{"formula": "Cd4SSe3", "sg": "Cm", "case": "Bi substituting for Se (site 1 of 3), 1 in 12", "xc": "DFT-PBEsol", "a [angstrom]": 15.94, "b-axis length [angstrom]": 4.257, "lattice constant c [angstrom]": 7.372, "⟨d⟩ from the doped site to its 4 NNs [angstrom]": 2.812, "volume change per atom [%]": 1.637}
{"formula": "AlSc4N5", "sg": "R-3m, rhombohedral", "case": "Sn replacing Al, site fraction 1/4", "xc": "DFT-PBE", "a [angstrom]": 3.157, "lattice constant c [angstrom]": 38.61, "⟨d⟩ from the doped site to its 6 NNs [angstrom]": 2.213, "volume change per atom [%]": 1.719}
{"formula": "willemite-II Si3N4", "sg": "I-43d, cubic", "case": "O replacing N, doped with 6.25% oxygen", "xc": "DFT-PBEsol", "a [angstrom]": 6.473, "⟨d⟩ from the doped site to its 3 NNs [angstrom]": 1.819, "volume change per atom [%]": 0.715}
{"formula": "NiFe", "sg": "Cmmm", "case": "Cr substituting for Fe (site 1 of 2), 1 in 18", "xc": "DFT-PBE", "remark": "doubtful", "a [angstrom]": 3.591, "b-axis length [angstrom]": 10.71, "lattice constant c [angstrom]": 3.541, "⟨d⟩ from the doped site to its 12 NNs [angstrom]": 2.517, "volume change per atom [%]": -0.166}
{"formula": "Fe2ThCSi", "sg": "Cmcm, orthorhombic", "xc": "DFT-PBEsol", "a [angstrom]": 3.867, "b-axis length [angstrom]": 10.57, "lattice constant c [angstrom]": 6.693, "measured": "a = 3.863 Å (X-ray diffraction, on the paper's own axes)"}
{"formula": "Ta2O5", "sg": "Cmmm, orthorhombic", "case": "N replacing O (site 2 of 3), doped with 10% nitrogen", "xc": "DFT-PBE", "a [angstrom]": 3.907, "b-axis length [angstrom]": 13.15, "lattice constant c [angstrom]": 3.900, "⟨d⟩ from the doped site to its 3 NNs [angstrom]": 2.099, "volume change per atom [%]": 1.222}
{"formula": "Ti3Se4Te2", "sg": "P-3m1, trigonal", "case": "As replacing Te, site fraction 1/8", "xc": "PBE+D3(BJ)", "a [angstrom]": 3.526, "lattice constant c [angstrom]": 18.15, "⟨d⟩ from the doped site to its 3 NNs [angstrom]": 2.528, "volume change per atom [%]": -1.142}
{"formula": "Al2ZnO4", "sg": "Cmcm, orthorhombic", "xc": "DFT-PBEsol", "a [angstrom]": 2.785, "b-axis length [angstrom]": 9.205, "lattice constant c [angstrom]": 9.493}
{"formula": "SnSi2Ge3", "sg": "P3m1", "case": "In substituting for Si (site 2 of 2), 1 in 8", "xc": "DFT-PBE", "a [angstrom]": 4.117, "lattice constant c [angstrom]": 10.21, "⟨d⟩ from the doped site to its 4 NNs [angstrom]": 2.609, "volume change per atom [%]": 2.064}
{"formula": "Si2CGe", "sg": "Pmn21, orthorhombic", "xc": "DFT-PBEsol", "a [angstrom]": 3.299, "b-axis length [angstrom]": 6.399, "lattice constant c [angstrom]": 5.578, "density ρ [g/cm³]": 3.972, "average nearest-neighbour interatomic distance [angstrom]": 2.029, "shortest interatomic distance d_min [angstrom]": 1.919}
{"formula": "PtZrS2Se2", "sg": "P-3m1, trigonal", "case": "Sb replacing Se (next to 3 Zr), site fraction 1/16", "xc": "PBE+D3(BJ)", "a [angstrom]": 3.658, "lattice constant c [angstrom]": 21.71, "⟨d⟩ from the doped site to its 3 NNs [angstrom]": 2.920, "volume change per atom [%]": -0.122}
{"formula": "GaAlIn2Te4", "sg": "P3m1, trigonal", "xc": "r²SCAN+D3(BJ)", "a [angstrom]": 4.186, "lattice constant c [angstrom]": 17.65}